{"compound": "Ru₂TaO₆", "space_group": "P4₂/mnm, tetragonal", "method": "r²SCAN", "volume [Å³ per atom]": 11.0}
{"compound": "Al₃SbTe₂Se", "space_group": "Pc, monoclinic", "method": "r2SCAN+rVV10", "volume [Å³ per atom]": 30.0}
{"compound": "Rh3PdIn4", "space_group": "Im-3m", "method": "r2SCAN+rVV10", "volume [Å³ per atom]": 16.5}
{"compound": "Os₄ZnAl₆Si", "space_group": "P1, triclinic", "method": "r²SCAN", "volume [Å³ per atom]": 13.6}
{"compound": "CsLi2Au4", "space_group": "P4/mmm", "method": "r²SCAN", "volume [Å³ per atom]": 22.0}
{"compound": "Hf₆Os₅Au₂", "space_group": "I4/mmm, tetragonal", "method": "r²SCAN", "volume [Å³ per atom]": 17.4}
{"compound": "B3 BeTe", "method": "r²SCAN", "volume [Å³ per atom]": 22.6}
{"compound": "Ti₄Pb₂C₃", "space_group": "R3̄m, rhombohedral", "method": "r²SCAN", "volume [Å³ per atom]": 15.1}
{"compound": "BeAl₂SnAs₄", "space_group": "I4̄, tetragonal", "method": "r2SCAN+rVV10", "volume [Å³ per atom]": 22.4}
{"compound": "LiZn₅Ti₁₂O₃₀", "space_group": "Amm2, orthorhombic", "method": "r²SCAN", "volume [Å³ per atom]": 11.4}
{"compound": "Zr2TiN4", "space_group": "Pnma", "method": "r²SCAN", "volume [Å³ per atom]": 11.6}
{"compound": "MgAl₂SiN₄", "space_group": "P2₁, monoclinic", "method": "r2SCAN+rVV10", "volume [Å³ per atom]": 10.4}
{"compound": "CsKAgNbS4", "space_group": "Fdd2", "method": "r2SCAN+rVV10", "volume [Å³ per atom]": 42.3}
{"compound": "EuZr6WO16", "space_group": "P1", "method": "r²SCAN", "volume [Å³ per atom]": 12.2}
{"compound": "Cs₂Li₂CuGaSe₄", "space_group": "C222, orthorhombic", "method": "r²SCAN", "volume [Å³ per atom]": 26.2}
{"compound": "Sr4PdSe3", "space_group": "R-3m", "method": "r2SCANh", "volume [Å³ per atom]": 30.7}
{"compound": "Ba₃AgCdS₃F₃", "space_group": "C222, orthorhombic", "method": "r²SCAN", "volume [Å³ per atom]": 22.6}
{"compound": "Rb₂AsI₅", "space_group": "I4mm, tetragonal", "method": "r2SCAN+rVV10", "volume [Å³ per atom]": 44.6}
{"compound": "Cd₇Zn₂₄GeSiTe₃₁", "space_group": "R3m, rhombohedral", "method": "r²SCAN", "volume [Å³ per atom]": 29.8}
{"compound": "Mn₂Fe₃Sb₄", "space_group": "C2/m, monoclinic", "method": "r²SCAN", "volume [Å³ per atom]": 19.2}
{"compound": "Cs₂SnSe₃", "space_group": "C2/m, monoclinic", "measured": "volume 41.20 Å³/atom (diffraction)", "method": "r2SCAN+rVV10", "volume [Å³ per atom]": 39.4}
{"compound": "Lu₃YS₆", "space_group": "Fdd2, orthorhombic", "method": "r²SCAN", "volume [Å³ per atom]": 24.5}
{"compound": "Sc₂Co₅NiB", "space_group": "I4mm, tetragonal", "method": "r²SCAN", "volume [Å³ per atom]": 11.7}
{"compound": "MgAlBO₄", "space_group": "Pc, monoclinic", "measured": "MgAlBO4 (Pnma): volume 8.66 Å³/atom (diffraction)", "method": "r²SCAN", "volume [Å³ per atom]": 8.6}